Simulation summary

Calculations on Zn3MoN4 [Pmn21] with a search for surface states (r2SCAN) (remark: may differ on a face or cut of like energy) yield a calculated in-gap extent of unoccupied surface states below the bulk CBM of 0.00 eV, a calculated extension of filled surface states into the gap from the valence band edge of 0.17 eV and a calculated part of the energy gap E_g taken up by surface states of 0.17 eV. With r2SCAN, we obtain for Pr3Al4Si6 [No. 164] a mass per unit volume of 4.21 g/cc, a decomposition energy (negative if stable) of 19 meV per atom and a Fermi-level density of states of 0.29 per eV per atom. With r2SCAN, we obtain for Cu4O(AsO4)2 [No. 14] a mass per unit volume of 5.18 g/cc and an atomisation energy per atom of 4.13 eV/atom. Calculations on gurimite (barium orthovanadate) with r2SCAN yield a volume of 15.9 Å³ per atom. When it is measured, the volume is 15.79 Å³/atom (diffraction).